First-principles data

| Crystal | Symmetry | System | Functional | Remark | Result | measured |
|---|---|---|---|---|---|---|
| HfZrSe4 | - | sheet, +0.8% biaxial strain in its plane | DFT (PBEsol) | - | average nearest-neighbor distance ⟨dNN⟩ 2.670 Å; out-of-plane distance between the outermost atoms 3.134 Å; minimum distance from Se to its nearest neighbors 2.664 Å; d_max from Se to its first coordination shell 2.684 Å | - |
| SiCO₄ | P6₃mc, No. 186 | - | DFT (r2SCAN) | doubtful: it includes the strain energy of another functional's geometry | E_f -1.81 eV/atom | - |
| Mn₃SnC | Pm-3m, No. 221 | - | DFT-LDA | - | computed band gap 0.00 eV | band gap 0 eV (a metal, no gap) |
| ordered W₀.₅Mo₀.₅S₂ | - | 2D form | HSEsol | doubtful: the step to a band edge, which was taken from another method's bands, may not hold here | computed min. direct gap 0.333 eV | - |
| MgHg₅O₆ | Cm, No. 8 | - | DFT (PBE) | - | E_f -0.57 eV/atom | - |
| Rb₂Ni₂Si₂O₇ | P-31m, No. 162 | - | DFT (r2SCAN) | - | highest spin magnetic moment among all atomic sites 1.720 μ_B | - |
| GaAlO₃ | Imma, No. 74 | - | SevenNet-0 (machine-learned potential) | - | E_f -2.35 eV/atom | - |
| Be₂RuPt | P4/mmm, No. 123 | - | r²SCAN+rVV10 | - | near-Fermi-level density of states (DOS, window half-width ≈ 0.2 eV) 0.575 states/eV per atom; avg. Fermi velocity vF 5.142 10⁵ m/s | - |